LaTaO4 (P2/c) was studied in PET-OMAD-S (machine-learned potential), where its volume per atom equals 14.1 Å³/atom. Experimentally, LaTaO4 (Cmc21) has a volume of 13.63 Å³/atom (diffraction).
NbRb2SeBr3F2 (#42) was studied in DFT-PBEsol, where its volume per atom equals 29.5 Å³/atom.
Within DFT (LDA), IrRuMoMg (#216) is found to have a volume per atom of 14.3 Å³/atom.
Pb4Se3Te (R-3m) was studied in HISS, where its volume per atom equals 30.3 Å³/atom.
Pd4Si (#65) was studied in HSE03, where its volume per atom equals 15.1 Å³/atom.
WC-type HfS (P-6m2) (+1.2% biaxial strain in the (11-20) plane) was studied in BLYP, where its volume per atom equals 18.4 Å³/atom.
Within PET-OMat-S (machine-learned potential), NbTaSi3C5 (#156) (pressure: 1.5 GPa) is found to have a volume per atom of 12.0 Å³/atom.
AgCd2BaGe (#107) was studied in DFT (r2SCAN), where its volume per atom equals 25.4 Å³/atom.
Al4Ni2TaTi (#25) (-1% uniaxial deformation along [001]) was studied in optPBE-vdW, where its volume per atom equals 14.7 Å³/atom.
Within rev-vdW-DF2, Al2Ag2La (#139) (+3% uniaxial deformation along [110]) is found to have a volume per atom of 21.9 Å³/atom.
trinickel silicide (#225) was studied in DFT (r2SCAN), where its volume per atom equals 10.5 Å³/atom.
Within optB86b-vdW, Os2SrO6 (#162) is found to have a volume per atom of 14.0 Å³/atom.
Al2SrS2Se2 (#66) was studied in PET-MAD-S 1.6+D3(BJ) (machine-learned potential), where its volume per atom equals 24.8 Å³/atom.
Within DFT-PBEsol, Pb3SnSeTe3 (#160) is found to have a volume per atom of 31.5 Å³/atom.
Th4SiGe3Se4 (#12) was studied in DFT-PBEsol, where its volume per atom equals 23.2 Å³/atom.
HfAg2Rb2S4 (#21) was studied in hybrid DFT (HSE06), where its volume per atom equals 28.4 Å³/atom.